Computed values

At the PBEsol+U level, SrV2O5 in P21/m shows a highest spin moment of any atom of 0.729 μ_B.
According to PBEsol, a free-standing 2D crystal of ZnMoF6 has a highest spin moment of any atom of 1.207 μ_B.
At the r2SCAN level, rhombohedral CrWN2(11-20) in R3m (8.5 Å thick film) (remark: not the ground state; doubtful) shows a highest spin moment of any atom of 3.239 μ_B.
According to LDA+U, rhombohedral BiCrF6 in R-3 has a highest spin moment of any atom of 2.807 μ_B.
At the LDA level, rhombohedral VMo2CrO6 in R3 (remark: doubtful) shows a highest spin moment of any atom of 0.195 μ_B.
According to r2SCAN, the point defect N_O in hexagonal Ca4OCl6 in P63mc (on 1 of 4 sublattice sites) (remark: doubtful) has a highest spin moment of any atom of 0.795 μ_B.
Measurements on CoGeO3 (C2/c) find an ordered moment of 4.39 μB (single crystal, for Co, 3 K, single-crystal neutron diffraction). According to r2SCAN, monoclinic CoGeO3 (remark: doubtful: the cell isn't fully relaxed) has a highest spin moment of any atom of 2.654 μ_B.
At the LDA+U level, rhombohedral LiUO3(11-20) in R3c (10.8 Å thick film) shows a highest spin moment of any atom of 0.852 μ_B.
According to HSE06, trigonal YIr2O6(11-20) in P-31m (7.8 Å thick film) (remark: not the ground state; doubtful: the cells may differ in a second way, such as a distortion that only some of them made, so their differences needn't come from the stated change) has a highest spin moment of any atom of 0.371 μ_B.
According to HISS, orthorhombic WV2IrO8(010) in Imm2 (9.9 Å thick film) has a highest spin moment of any atom of 1.397 μ_B.
At the r2SCAN level, a neutral Te vacancy (site 3 of 4) in InGa4Te7 in Pmn21 (24-atom cell) shows a highest spin moment of any atom of 0.239 μ_B.
According to PBEsol, the (11-20) surface of SrCoAsO6 in P312 (7.3 Å film) has a highest spin moment of any atom of 1.109 μ_B.